First-principles data

| formula | space group | case | expt. | functional | remark | result |
|---|---|---|---|---|---|---|
| V2NbN3 | P-3m1, No. 164 | - | - | DFT (PBE) | - | electronic density of states near the Fermi level (within about 0.2 eV) 0.723 states/eV per atom |
| InBNSb | P3m1, No. 156 | - | - | AM05 | - | electronic density of states near the Fermi level (within about 0.2 eV) 0.132 states/eV per atom |
| Be3Ti | R-3m | +0.8% uniaxial strain along [11-20] | - | DFT (PBEsol) | - | net spin moment 0.17 Bohr magnetons per atom |
| rhombohedral Al4C3 | R-3m | -1% uniaxial strain along [0001] | unstrained Al4C3 (R-3m): band gap = 3.0 eV (approximate value) | optB88-vdW | - | theoretical VBM–CBM gap 1.43 eV |
| Co2NiAg | Pmm2 | - | - | r2SCAN meta-GGA | doubtful: it includes the strain energy of another functional's geometry | heat of formation 0.32 eV atom⁻¹ |
| CdZrO3 | R3c | -1.5% uniaxial strain along [1-100] | - | DFT (PBE) | - | direction-averaged hole mass m_h (harmonic mean) 2.275 m₀ |
| Ba3SnTi2O9 | P4/mmm, No. 123 | - | - | rigid-ion Morse (force field) | - | elastic modulus C44 117.6 GPa; ν_H 0.261; longitudinal sound velocity v_l (polycrystalline) 6.596 km/s; S-wave velocity of the polycrystalline material 3.753 km/s; Debye temperature from elastic constants 525.1 K |
| HfPtS2Te2 | Pm, No. 6 | (001)-plane biaxial strain: -2% | - | rev-vdW-DF2 | - | average volume per atom 23.6 Å³/atom |
| Ag2InGaS4 | I-4 | - | - | DFT (PBE) | - | electron effective mass 0.11 m₀ |
| PtPdAu2 | P2/m, No. 10 | -1.5% uniaxial deformation along [100] | - | PET-MAD-S 1.6 (machine-learned potential) | - | strain-induced change in total energy 1.095 meV atom⁻¹; tension-positive uniaxial stress -1.486 GPa |
| trigonal selenium | - | (0001)-plane biaxial strain: -1% | unstrained Se (gray, hexagonal, P3121): a = 4.364, c = 4.959 Å | r2SCAN+D3(BJ) | doubtful | lattice parameter a 4.273 Å |
| aluminium oxychloride | - | free-standing 2D crystal, fixed VOCl cell | - | AM05 | - | ionization potential 7.77 eV |
| Sn3C3Si2 | P3m1 | - | - | DFT (PBE) | - | density of states at the Fermi level 0.192 states/eV per atom |
| dhcp aluminum | P63/mmc, No. 194 | - | Al (Fm-3m): volume = 16.41 Å³/atom (diffraction) | SevenNet-0 (machine-learned potential) | - | average volume per atom 16.5 Å³/atom |
| B2 ruthenium aluminide | Pm-3m, No. 221 | (001)-plane biaxial strain: -1.5% | - | DFT (PBE) | without LO-TO splitting | top zone-centre optical mode 325 cm⁻¹ |
| NiRh2F8 | P21/c | - | - | r2SCAN meta-GGA | - | theoretical band gap on the k-point mesh, which may exceed the true gap (0 if below 0.1 eV) 0.17 eV |